First-principles data

Task: estimate the r²SCANh result for Ga1 Ge1 Li1 Se4 (No. 82).
Answer: cell volume per atom 24.8 A^3/atom

Q: What does SevenNet-l3i5 (machine-learned potential) give for Cd2 Hg1 S1 Se2 (No. 36)?
A: The cell volume per atom is 29.0 A^3/atom.

Q: What does r2SCAN give for B2 Co1 Mn1 (No. 26) (under an applied pressure of 6 GPa)?
A: The cell volume per atom is 7.8 A^3/atom.

Task: estimate the PET-MAD-S 1.6 (machine-learned potential) result for Si1 Sr4 Zn3 (No. 25).
Answer: cell volume per atom 30.5 A^3/atom

Q: What does r2SCAN give for Ca2 Cu1 O3 (No. 71) (under an applied pressure of 15 GPa)?
A: The cell volume per atom is 11.2 A^3/atom.
As measured, Ca2 Cu1 O3 (Immm) at ambient pressure has a volume of 12.56 Å³/atom (diffraction).

Task: estimate the HSE06+D3(BJ) result for C6H4ClNO2 (P1) (at 4 GPa).
Answer: cell volume per atom 9.3 A^3/atom
When C6H4ClNO2 (P1) at ambient pressure is measured, the volume is 11.08 Å³/atom (90 K, diffraction).

Q: What does r2SCAN give for Nb3Ir (Pm-3n) (+0.5% uniaxial strain along [111])?
A: The cell volume per atom is 17.1 A^3/atom.
In the lab, unstrained Nb3Ir (Pm-3n) shows a volume of 16.89 Å³/atom (diffraction).

Q: What does PBEsol give for O4 Sn1 Sr2 (No. 138) (under uniaxial strain of +0.5% in the [001] direction)?
A: The cell volume per atom is 14.9 A^3/atom.